Calculated properties

crystal; space group; system; theory; remark; calculated bandgap energy [eV]; experiment
Ba2ZrSnO6; Fm-3m; at 6 GPa; HSE06@PBE; -; 6.44; BaZr0.5Sn0.5O3 (alloy, Pm-3m) at ambient pressure: band gap = 4.2 eV (UV-vis diffuse reflectance at room temperature)
Al4SSe2Te; #156; shear strain of +1.5% between the [1-100] and [11-20] directions; PBE+D3(BJ); -; 0.46; -
HAlO2; Pmn21; -; B3LYP; -; 8.46; -
CdMgTe2; #115; -; r2SCAN+D3(BJ); -; 2.06; -
Ge2SSe; Pmn21; -; rev-vdW-DF2; doubtful; 0.78; Ge2SSe (alloy, Pnma): band gap = 1.28 eV (optical absorption)
K2PtC2; P-3m1; -; HSE06@PBE; -; 1.68; -
cubic AlSb; -; -1.6% uniaxial strain parallel to [110]; GW (G0W0@PBEsol); -; 1.54; unstrained AlSb (F-43m): band gap = 1.6 eV
BaCaHfTiO6; I-4; -4.5% biaxial strain in the (001) plane, other dimensions held; PW91; -; 3.27; -
AlGa2InO6; #146; under 4 GPa pressure; PBE; -; 2.81; -
MnPd; #123; with the lattice vectors of NiMn; LDA; -; 0.00; -
Ti3Sn; Cmcm; +1% uniaxial strain along [010]; r2SCAN; -; 0.00; -
HgMo4Pb; #12; -; PBEsol; -; 0.00; -